Computed values

ThHfON2 (Pnma) / DFT (r2SCAN) / net magnetization: 0.00 Bohr magnetons per atom
Sr2Cu9Ga8 (R-3m) / DFT (r2SCAN) / formation enthalpy: -0.22 eV atom⁻¹
Li2Fe2MoO5 (P1) / r²SCAN+U / net magnetization: 0.00 Bohr magnetons per atom
CsCaYCl6 (F-43m) / DFT-PBE / density: 2.51 g cm⁻³ / energy above the lowest-energy combination of other phases: 28 meV per atom / cohesion energy: 4.04 eV atom⁻¹
Ba3P14 (C2) / DFT (r2SCAN) / r2SCAN high-frequency relative permittivity: 6.81
Be2NbN3 (Cc) / DFT (r2SCAN) / formation enthalpy: -1.14 eV atom⁻¹
RbSmO2 (R-3m) / DFT (r2SCAN) / atomic volume: 18.2 Å³/atom; vs expt.: volume 18.23 Å³/atom (diffraction)
TiCu4Be (P-6m2) / DFT (r2SCAN) / formation enthalpy: -0.03 eV atom⁻¹
NdBiOSe2 (P4/nmm) / optB86b-vdW / formation enthalpy: -1.74 eV atom⁻¹
YCuGe (P63/mmc) / DFT (r2SCAN) / density: 6.52 g cm⁻³ / energy above the lowest-energy combination of other phases: -60 meV per atom / cohesion energy: 4.73 eV atom⁻¹ / density of states at the Fermi energy: 0.31 per eV per atom
RbBe2F5 (P321) / hybrid DFT (HSE06) / theoretical smallest direct band-gap energy E_g,dir: 9.40 eV
MnS (P-43m) / DFT-PBE / atomic volume: 21.9 Å³/atom; vs expt.: MnS (F-43m): volume 21.95 Å³/atom (diffraction)